- Zr2SSe2Te in Cm: HSE06+D3(BJ) calculated electronic band gap 0.3 eV
- (11-20) ordered KPbAs0.5Sb0.5 surface in P3m1, 8.8 Å thick: DFT (LDA) calculated electronic band gap 0.3 eV
- (100) PdPtBa2 surface in P21/m, 11.4 Å thick: DFT-PBEsol calculated electronic band gap 0.0 eV
- Al2CoRh in Fm-3m: DFT-HSE06 calculated electronic band gap 0.0 eV
- Ir2Ti2Y, (100) film, approximately 8 Å thick, indexed in the ordered unit cell, with Pt on the outermost Ir sites: DFT-HSE06 calculated electronic band gap 0.0 eV
- (11-20) PdCo4 surface in R-3m, 6.3 Å thick: HSEsol calculated electronic band gap 0.0 eV
- tungsten semicarbide, (11-20) film, thickness ≈ 10 Å, Nb substituted for the outermost W: DFT-HSE06 calculated electronic band gap 0.0 eV
- Sb6TeO12 in R-3: rev-vdW-DF2 calculated electronic band gap 2.3 eV
- (11-20) ordered Ba0.5Sr0.5AgZn surface in P-3m1, 4.6 Å thick: DFT-HSE06 calculated electronic band gap 0.0 eV
- ZnBeMg4S4Se2 in Amm2: DFT-HSE06 calculated electronic band gap 2.2 eV
- (11-20) ScYCTe surface in P63mc, 3.7 Å thick: GAM calculated electronic band gap 1.5 eV
- ordered Al2Se2.5S0.5 in Cm: HSE06+D3(BJ) calculated electronic band gap 2.7 eV
- TaIr5 in Cmmm, (010) surface, 17.4 Å film: vdW-DF2 calculated electronic band gap 0.0 eV
- BaZn2Sb2 in P-3m1, (10-11) surface, 10.5 Å film: DFT-HSE06 calculated electronic band gap 0.8 eV
- (10-11) cobalt surface in P6/mmm, 9.8 Å thick: DFT-PBEsol calculated electronic band gap 0.0 eV [experimental value: bulk Co (P63/mmc): band gap = 0 eV (a metal, no gap)]
- CuAg2Mg, (110) film, thickness ≈ 11 Å, Li substituted for the outermost Ag: DFT-HSE06 calculated electronic band gap 0.0 eV